CdZnSe2 [P3m1] by HSE06@PBE => computed bandgap energy 1.6 eV; vs lab value: CdZnSe2 (alloy, F-43m): band gap = 2.1 eV (experimental value quoted from Adachi's 2009 compilation)
S [P3221] by r2SCAN+rVV10 => VRH shear modulus G 8.55 GPa, aggregate Young's modulus Y (VRH) 21.99 GPa, VRH Poisson's ratio 0.287; vs lab value: S (Fddd): Young's modulus = 19.4 GPa; S (amorphous, glassy): Poisson's ratio = 0.379 (273 K); S (orthorhombic, Fddd): shear modulus = 5.3 GPa (single crystal, 298 K, isotropic average)
alpha-PbO, two-dimensional structure, 4 layers by rev-vdW-DF2 => nearest-neighbor distance averaged over all atoms 2.339 angstrom, distance between the outermost atomic planes 17.90 angstrom, mean interlayer spacing ⟨d⟩ 5.164 angstrom
In2Ga2SSe3 [P3m1], neutral lithium at an interstitial site (Li_{i}), 32-atom cell, from the pure elements by LDA (remark: doubtful: it includes the strain energy of another functional's geometry) => E_f -0.9 eV
Mg6ZnO7 [C2/m], neutral magnesium vacancy defect (VMg) (site 3 of 3), 42-atom cell by PBEsol+D3 => computed max. energy gap near EF 3.712 eV, computed energy separation between the highest filled and lowest empty states 0.000 eV
CoPd [R-3m], (11-20) surface plane, 5.4 Å film by PBE => nearest-neighbor distance averaged over all atoms 2.467 angstrom, extent of the slab's atomic coordinates along the surface normal 4.134 angstrom, smallest interatomic separation 2.371 angstrom
GeSb2STe3 [R3m], sheet, 1 layer by LAK (remark: doubtful) => EA 4.3 eV
MgLaGa [P31m], neutral magnesium-on-lanthanum antisite defect (MgLa), 27-atom cell, from the pure elements by LDA (remark: doubtful: it includes the strain energy of another functional's geometry) => E_f 1.2 eV